Computed values

We ran PBEsol on Al_{Ga}[0] (site 3 of 3) in monoclinic Al2 Ga3 N5 in Cm, monoclinic (30-atom cell) and found that its average outward breathing displacement of the defect's nearest neighbours is -0.049 Å and its maximum host-atom displacement is 0.051 Å. We ran LDA on a neutral In vacancy (site 2 of 3) in In3GaN4 in P3m1 (32-atom cell, from the pure elements) (remark: doubtful: it includes the strain energy of another functional's geometry) and found that its defect formation energy is 6.62 eV. When a slab model of the (110) surface of Mn1 Rh1 (about 8 Å thick, with Re for the outermost Mn) is calculated with PBEsol, the net magnetization is 0.71 Bohr magnetons per atom. When a slab model of the (110) surface of iron rhodium (about 8 Å thick, with Ti for the outermost Fe) is calculated with PBE, the D(E) averaged from about 0.2 eV below to about 0.2 eV above E_F is 1.014 states/eV per atom, the spin polarization around the Fermi energy is -35.58 % and the largest on-site spin moment is 2.928 μB. When 2H-silicon carbide in P6_3mc, hexagonal (under -0.75% of biaxial strain in the (0001) plane) is calculated with PBE+D3, the calculated width of the largest electronic gap close to E_F is 2.355 eV and the calculated highest occupied to lowest unoccupied eigenvalue gap is 2.355 eV. In experiments on unstrained SiC (P63mc), the band gap is 3.33 eV (optical). When trigonal C6 Si5 Sn1 in P3m1, trigonal is calculated with RPBE, the calculated width of the largest electronic gap close to E_F is 0.943 eV and the calculated highest occupied to lowest unoccupied eigenvalue gap is 0.943 eV. We ran r2SCAN on Va_{Sc}[0] in B1 scandium nitride (32-atom cell) (remark: doubtful: the moment doesn't fit the electron count, so bands are partly filled on this k-mesh) and found that its total spin moment per cell is 1.682 μB and its largest on-site spin moment is 0.195 μB. When the (010) surface of V2O5 in Pmmn (11.6 Å film) is calculated with r2SCAN (remark: doubtful: it includes the strain energy of another functional's geometry), the surface energy σ is 0.61 J m⁻².